DFT results

At the r2SCAN+D3(BJ) level, Zr₃HfSe₆Te₂ (P3m1, trigonal) (under 3 GPa) shows an electronic density of states near the Fermi level (within about 0.4 eV) of 0.194 states/eV per atom.
At the DFT-r2SCAN level, RbPtO6I (P-31m) shows an electronic density of states near the Fermi level (within about 0.4 eV) of 0.443 states/eV per atom.
According to BEEF-vdW, PtCoMnMg (P4̄3m, cubic) has an electronic density of states near the Fermi level (within about 0.4 eV) of 0.697 states/eV per atom, a spin polarisation of the electronic states near the Fermi level of 19.97 % and a maximum local spin moment of 3.175 μB.
At the DFT-r2SCAN level, Co₆HfGe₆ (P6/mmm, hexagonal) ((101̄0) in-plane biaxial strain of +1.6%, no out-of-plane cell relaxation) shows an electronic density of states near the Fermi level (within about 0.4 eV) of 0.608 states/eV per atom, an E_strain of 9.753 meV atom⁻¹ and an average of the two in-plane principal stresses (tension taken as positive) of 7.276 GPa.
At the DFT (LDA) level, Ta₃HfSi₂C₆ (P3m1, trigonal) shows an electronic density of states near the Fermi level (within about 0.4 eV) of 0.266 states/eV per atom.
At the vdW-DF2 level, HfPd₆Ge₄ (P6̄m2, hexagonal) shows an electronic density of states near the Fermi level (within about 0.4 eV) of 0.466 states/eV per atom.
At the r2SCAN+D3(BJ) level, Pd4In3Sn3 (Pm) shows an electronic density of states near the Fermi level (within about 0.4 eV) of 0.348 states/eV per atom.
At the DFT-r2SCAN level, Fe₃LaSr₂O₉ (P3̄m1, trigonal) shows an electronic density of states near the Fermi level (within about 0.4 eV) of 0.222 states/eV per atom, a spin polarisation of the electronic states near the Fermi level of -10.26 % and a maximum local spin moment of 3.494 μB. Measurements on Fe3LaSr2O9 (P-3c1) find an ordered moment of 2.53 μB (for Fe, 5 K, neutron powder diffraction).
According to DFT-r2SCAN, Ga₂ZnCuRh₄ (P4/mmm, tetragonal) (P4/mmm site ordering, fraction of unlike pairs = 100%) has an electronic density of states near the Fermi level (within about 0.4 eV) of 0.598 states/eV per atom.
According to LAK, V2WN3 (P3) has an electronic density of states near the Fermi level (within about 0.4 eV) of 0.585 states/eV per atom.
According to vdW-DF-cx, TiNbAl6 (Cmme) (at 8 GPa) has an electronic density of states near the Fermi level (within about 0.4 eV) of 0.298 states/eV per atom.
At the DFT (LDA) level, Fe₃Ta₂Zr (P4/mmm, tetragonal) (NM calculation) shows an electronic density of states near the Fermi level (within about 0.4 eV) of 1.001 states/eV per atom.
At the DFT-PBEsol level, Gd₃CdO (R3̄m, rhombohedral) (-2% strain applied along the [0001] axis) (remark: doubtful: the average over energy may be far from the value at the Fermi level itself, and can even change the other way) shows an electronic density of states near the Fermi level (within about 0.4 eV) of 1.101 states/eV per atom.
At the HISS level, Sb2CrO2S3 (I4/mmm) (no spin) shows an electronic density of states near the Fermi level (within about 0.4 eV) of 0.228 states/eV per atom.
According to DFT-PBEsol, Sc5GaP6 (P4/mmm) has an electronic density of states near the Fermi level (within about 0.4 eV) of 0.239 states/eV per atom.
According to DFT-r2SCAN, Al₄Pt₂V (R3̄m, rhombohedral) (+3% strain applied along the [11̄00] axis) (remark: not the ground state) has an electronic density of states near the Fermi level (within about 0.4 eV) of 0.392 states/eV per atom, an E_strain of 9.785 meV atom⁻¹ and a tension-positive uniaxial stress of 6.638 GPa.
At the DFT-HSE06 level, HfMoTiO₉ (P4mm, tetragonal) (remark: doubtful: it relaxed to a cell whose proportions differ from the given one's by over 8%) shows an electronic density of states near the Fermi level (within about 0.4 eV) of 0.073 states/eV per atom, a spin polarisation of the electronic states near the Fermi level of -90.14 % and a maximum local spin moment of 1.761 μB.
At the rev-vdW-DF2 level, FeAcSrO₄ (I4mm, tetragonal) (magnetic ordering: UUD) shows an electronic density of states near the Fermi level (within about 0.4 eV) of 0.393 states/eV per atom, a spin polarisation of the electronic states near the Fermi level of -11.42 %, a maximum local spin moment of 3.579 μB and an energy relative to the FM-initialized state of 80.24 meV per Fe atom.
At the TM level, Cu₂SrPF₈ (P1̄, triclinic) shows an electronic density of states near the Fermi level (within about 0.4 eV) of 0.325 states/eV per atom.
According to DFT-r2SCAN, Ge₃Se₄ (Pbam, orthorhombic) has an electronic density of states near the Fermi level (within about 0.4 eV) of 0.365 states/eV per atom.
According to DFT-HSE06, LaYPt4Ni6 (Immm) (spins alternating (010) planes) has an electronic density of states near the Fermi level (within about 0.4 eV) of 0.259 states/eV per atom and a maximum local spin moment of 0.764 μB.
According to DFT-r2SCAN, Al₈Au₂PdZnY₄ (Cm, monoclinic) (-3% strain applied along the [001] axis) has an electronic density of states near the Fermi level (within about 0.4 eV) of 0.327 states/eV per atom, an E_strain of 8.971 meV atom⁻¹ and a tension-positive uniaxial stress of -5.169 GPa.
According to BEEF-vdW, Ag₂Au₂Ti₇Zr (I4mm, tetragonal) ((001) in-plane biaxial strain of +2.25%, no out-of-plane cell relaxation) has an electronic density of states near the Fermi level (within about 0.4 eV) of 0.877 states/eV per atom.
According to DFT-r2SCAN, FeCo2Ir2ZnGa2 (Fmm2) has an electronic density of states near the Fermi level (within about 0.4 eV) of 0.412 states/eV per atom, a spin polarisation of the electronic states near the Fermi level of -24.04 %, a maximum local spin moment of 3.137 μB and a total energy with respect to the P4mm-ordered phase of 0.269 meV atom⁻¹.
At the BEEF-vdW level, Mo₃VS₇Te (P3m1, trigonal) (lattice parameters set to TaMo₃S₇Te values) shows an electronic density of states near the Fermi level (within about 0.4 eV) of 0.201 states/eV per atom, a spin polarisation of the electronic states near the Fermi level of -29.33 % and a maximum local spin moment of 0.788 μB.
At the DFT-r2SCAN level, CoFe₅MnGe (P2/m, monoclinic) (P2/m site ordering, fraction of unlike pairs = 32%) shows an electronic density of states near the Fermi level (within about 0.4 eV) of 0.457 states/eV per atom, a spin polarisation of the electronic states near the Fermi level of -14.06 %, a maximum local spin moment of 3.131 μB and a total energy with respect to the Pm-ordered phase of -25.21 meV atom⁻¹.
According to DFT-r2SCAN, RuNaCs₂C₆N₆ (Fm3̄m, cubic) has an electronic density of states near the Fermi level (within about 0.4 eV) of 0.271 states/eV per atom, a spin polarisation of the electronic states near the Fermi level of -87.45 % and a maximum local spin moment of 0.714 μB.
According to r2SCAN+D3(BJ), ordered Hf₀.₅Ti₀.₅Te₂ (P2/c, monoclinic) has an electronic density of states near the Fermi level (within about 0.4 eV) of 0.395 states/eV per atom and a total energy with respect to the P2/m-ordered phase of -0.504 meV atom⁻¹.
According to rev-vdW-DF2, SnW₃Se₈ (P6̄m2, hexagonal) has an electronic density of states near the Fermi level (within about 0.4 eV) of 0.215 states/eV per atom.
According to rev-vdW-DF2, GeSi₁₀C₅ (P3m1, trigonal) (under 16 GPa) has an electronic density of states near the Fermi level (within about 0.4 eV) of 0.256 states/eV per atom.
At the MS-B86bl level, V2GeO6 (C2/m) (spins alternating (010) planes) shows an electronic density of states near the Fermi level (within about 0.4 eV) of 0.315 states/eV per atom and a maximum local spin moment of 0.998 μB.
According to DFT-r2SCAN, In₄CuCo₂Ti₄ (P2/m, monoclinic) has an electronic density of states near the Fermi level (within about 0.4 eV) of 0.659 states/eV per atom.